Crystal	Space group	System	Functional	Remark	Result	measured
Al2 O5 Zr1	Cmcm	+1% equibiaxial strain in (001)	PBEsol	-	hole effective mass (harmonic mean over directions) 1.087 m₀; total energy per atom referenced to zero strain 2.095 meV per atom; mean in-plane normal stress in the tension-positive convention 2.999 GPa	-
ordered Mg0.5Cd0.5Al0.5Ga1.5S4	R3m	-	PBEsol	-	atomic volume 19 Å^3/atom	-
Au2 Br3	R-3c	-	PBEsol	-	ρ_calc 8.367 g/cc; mean nearest-neighbour distance 2.732 Å; lattice parameter a 6.893 Å; c 18.34 Å; avg. NN distance at the Au site (6 neighbors) 2.757 Å	-
Fe3 Ga1 O6	R3	-	PBE	-	net magnetization 0.5 Bohr magnetons per atom	-
Mn1 Mo3 P4	P-6m2	at 7.5 GPa	MACE-MPA-0 (machine-learned potential)	-	atomic volume 13 Å^3/atom	-
Hf3ZrO8	P1	+3% shear strain between [010] and [001]	HSE06@PBE	-	computed band gap E_g 5.8 eV	-
zinc-blende NbN	-	-	SevenNet-l3i5 (machine-learned potential)	-	atomic volume 14 Å^3/atom	NbN (Fm-3m): volume 10.47 Å³/atom (diffraction)
As2 B3 In1 N2	P3m1	-	PET-OMAD-S (machine-learned potential)	-	atomic volume 12 Å^3/atom	-
HfZr3S8	Pmm2	-	PBEsol	-	atomic volume 20 Å^3/atom	-
ε-CoSi	-	-	PBE	-	lattice parameter a 4.429 Å; ρ_calc 6.651 g/cc; mean nearest-neighbour distance 2.316 Å; shortest Co–X distance (X any atom) 2.316 Å	a = 4.444 Å (cubic), density 6.6 g/cm³ (cubic)
WMoN2	Pmc21	-1.6% biaxial strain in the (010) plane	WC	-	computed band gap E_g 0.0 eV	-
Cu1 In2 Li1 Se4	I-4	-1.2% equibiaxial strain in (001)	PBE	-	total energy per atom referenced to zero strain 1.132 meV per atom; mean in-plane normal stress in the tension-positive convention -0.587 GPa	-
C2 Si1 Ti1	P3m1	-	MACE-MPA-0 (machine-learned potential)	-	formation energy -0.1 eV atom⁻¹	-
C2 Cr1 Ti1	P4/mmm	-	PBE	not the ground state	ρ_calc 5.478 g/cc; mean nearest-neighbour distance 2.083 Å; lattice parameter a 3.002 Å; c 4.166 Å; avg. NN distance at the Cr site (6 neighbors) 2.110 Å	-
ordered AlP0.25As0.75	P-4m2	-	PBE+D3(BJ)	without LO-TO splitting	highest phonon wavenumber at q = 0 (without LO–TO splitting) 436 1/cm	-
SrAuAs	P63/mmc	-	PBE	-	lattice parameter a 4.525 Å; c 8.606 Å; ρ_calc 7.825 g/cc; mean nearest-neighbour distance 2.870 Å; shortest bond length from Sr to its first coordination sphere 3.384 Å; distance from strontium to the furthest atom in its first coordination sphere 3.384 Å	-
Ge1 Pb1 Si14	P-42m	under uniaxial strain of +1.6% in the [001] direction, other dimensions fixed	GFN1-xTB (tight binding)	-	total energy per atom referenced to zero strain 2.079 meV per atom; uniaxial stress σ (positive in tension) 1.796 GPa	-
B1 Be2 F2 O3 Rb1	R32	-	RPBE+D3	-	computed lowest direct bandgap 6.221 eV	optical gap 7.75 eV (UV absorption edge)
Bi1 Sb1 Te4 Tl2	C2/m	-	PBEsol	without LO-TO splitting	highest phonon wavenumber at q = 0 (without LO–TO splitting) 129 1/cm	-
ordered Zr0.5Hf0.5O2	P-4m2	-1% equibiaxial strain in (001)	PBE	-	total energy per atom referenced to zero strain 4.144 meV per atom; mean in-plane normal stress in the tension-positive convention -5.632 GPa	-
Pb3 S2 Se1	I4/mmm	ε_biax = +2.4% in the (001) plane, all other strains zero	WC	-	hole effective mass (harmonic mean over directions) 0.159 m₀	-
inverse perovskite LiSrH3	Pm-3m	-	LDA	-	computed lowest direct bandgap 2.541 eV	-
Al1 As2 In2 Sb1	P3m1	-	PBEsol	without LO-TO splitting	highest phonon wavenumber at q = 0 (without LO–TO splitting) 340 1/cm	-
C4 Pt1 Sn1 Ta4	P3m1	-	LAK	-	DOS near E_F (about ±0.2 eV) 0.537 states/eV per atom	-
tetragonal ZrOS	P4/nmm	-	r2SCAN	-	hole effective mass (harmonic mean over directions) 0.492 m₀	-
Ca3 Pb1	Pm-3m	uniaxial strain ε = -0.8% along [001]	PBEsol	doubtful	DOS near E_F (about ±0.2 eV) 0.281 states/eV per atom	-
NiFe	Cm	-2% biaxial strain in the (001) plane	MEAM (force field)	-	atomic volume 11 Å^3/atom	unstrained NiFe (P4/mmm): volume 11.49 Å³/atom (diffraction)
C54-TiSi2	-	-	PW91	doubtful: the average over energy may be far from the value at the Fermi level itself, and can even change the other way	DOS near E_F (about ±0.2 eV) 0.372 states/eV per atom	-
Al1 Cu1	P4/nmm	-	PBEsol	-	DOS near E_F (about ±0.2 eV) 0.240 states/eV per atom; mean Fermi speed 8.831 10⁵ m/s	-
Zr2VWSe8	-	sheet	r2SCAN	not the ground state; doubtful	net magnetization 0.2 Bohr magnetons per atom	-
Bi1 Ca1 Na1 Nb1 O6	F-43m	-	PBEsol	-	formation energy -2.0 eV atom⁻¹	-
Al1 Sb1	-	ε_biax = +3% in the (111) plane, all other strains zero	PBEsol	-	lowest ω_opt(Γ) (< 0 if imaginary) 288.3 1/cm	-